| Formula | Symmetry | Case | Functional | Result | experiment |
|---|---|---|---|---|---|
| LiBSiSe4 | I-4, No. 82 | - | PBEsol | incompressibility 38 GPa | - |
| defect chalcopyrite cadmium selenogallate | - | (001)-plane biaxial strain: -0.5% | PBE | m_h* (harmonic average over directions) 0.308 m_e; ΔE vs. the undeformed cell 0.231 meV/atom; mean in-plane stress (negative in compression) -0.201 GPa | - |
| ordered LiTa0.5Nb0.5S3 | R3, No. 146 | (0001)-plane biaxial strain: +2% | PET-OMat-S (machine-learned potential) | ΔE vs. the undeformed cell 4.463 meV/atom; mean in-plane stress (negative in compression) 1.831 GPa | - |
| silicon(IV) oxide | I41/amd, No. 141 | - | PET-MAD-S 1.6+D3(BJ) (machine-learned potential) | V/N 8.4 Å³ per atom | SiO2 (P3121): volume 12.58 Å³/atom (diffraction) |
| calcium dioxide | I4/mmm, No. 139 | - | MACE-MPA-0 (machine-learned potential) | ΔE_f -2.06 eV atom⁻¹ | formation enthalpy -659 kJ/mol (tetragonal) |
| C54 TiSi2 | Fddd | -0.75% uniaxial strain along [100] | PBE | unit cell dimension a 4.773 Å; unit-cell parameter b 8.267 Å; length of lattice vector c 8.597 Å; ρ_calc 4.074 g/cm³; mean NN distance 2.545 Å; min. Ti–1NN distance 2.562 Å | TiSi2 (Fddd): a = 4.8, b = 8.268, c = 8.552 Å (diffraction, on the paper's own axes); unstrained TiSi2 (orthorhombic, Fddd): density 4.13 g/cm³ (X-ray density) |
| CoNi4Si10 | I4/mmm | -3% uniaxial strain along [100] | r2SCAN | density of states N(E) averaged over approximately E_F ± 0.4 eV 0.203 states/eV per atom | - |
| columbium carbide | P-6m2, No. 187 | - | PBEsol | density of states N(E) averaged over approximately E_F ± 0.2 eV 0.831 states/eV per atom; mean Fermi speed 3.627 10⁵ m/s | - |
| Ni2Co21B6 | Fm-3m, No. 225 | - | MACE-MPA-0 (machine-learned potential) | incompressibility 228 GPa | - |
| Hg2STe | P3m1 | +2% biaxial strain in the (0001) plane, other dimensions held | r2SCAN | ΔE vs. the undeformed cell 7.426 meV/atom; mean in-plane stress (negative in compression) 1.882 GPa | - |
| ordered GeS0.25Se0.5Te0.25 | Pm, No. 6 | (001)-plane biaxial strain: -0.5% | PBE | computed minimum direct band gap 0.674 eV | - |
| NbMo3N4 | P-6m2, No. 187 | (10-10)-plane biaxial strain: +1% | PBE | density of states N(E) averaged over approximately E_F ± 0.2 eV 0.354 states/eV per atom | - |
| La2IrIn8 | P4/mmm, No. 123 | (001)-plane biaxial strain: +3.6% | PBEsol | V/N 25.3 Å³ per atom | unstrained La2IrIn8 (P4/mmm): volume 24.79 Å³/atom (293 K, diffraction) |
| Ta3TiB4 | Pm-3m, No. 221 | lattice parameters set to Ta3TiC4 values | PBE | computed energy gap 0.00 eV | - |
| NiRh2 | I4/mmm, No. 139 | lattice parameters set to NiCu2 values | PBEsol | resistivity–mean free path product in the basal plane 3.532 10⁻¹⁶ Ω m²; c-axis resistivity–mean free path product 3.431 10⁻¹⁶ Ω m² | - |
| IrCo2Ag | P4/mmm, No. 123 | - | MS2 | net magnetic moment μ 1.26 μB/atom | - |
| Ti3TaCo8 | R3m | - | PBEsol | ρ_calc 9.334 g/cm³; mean NN distance 2.439 Å; unit cell dimension a 4.644 Å; length of lattice vector c 22.75 Å; ⟨d⟩ from the Ta site to its 16 NNs 2.760 Å | - |
| TiNiSi2 | P4/mmm, No. 123 | (010)-plane biaxial strain: +1.5% | PBE | density of states N(E) averaged over approximately E_F ± 0.2 eV 0.513 states/eV per atom; mean Fermi speed 4.167 10⁵ m/s | - |
| Si2CGe | Cm, No. 8 | - | PET-MAD-S 1.6 (machine-learned potential) | ΔE_f 0.18 eV atom⁻¹ | - |
| elemental selenium | P3121, No. 152 | (0001)-plane biaxial strain: -1.5% | PET-OMat-S+D3(BJ) (machine-learned potential) | lowest ω_opt(Γ) (< 0 if imaginary) 116.2 1/cm | - |
| NiCo2S4 | Fd-3m | +1.6% uniaxial strain along [110], other dimensions held | PBEsol | computed energy gap 0.00 eV | unstrained NiCo2S4 (spinel, Fd-3m): band gap 0 eV (metallic, no gap) |
| ordered Sc0.5In0.5N | P4/mmm, No. 123 | - | PBE0 | computed minimum direct band gap 2.441 eV | - |
| Sn4SSeTe2 | P2/m | -1.5% biaxial strain in the (001) plane | rev-vdW-DF2 | ΔE vs. the undeformed cell 2.594 meV/atom; mean in-plane stress (negative in compression) -0.932 GPa | - |
| MgCd2Se3 | P3m1, No. 156 | - | HSE06@PBE | computed minimum direct band gap 1.732 eV | - |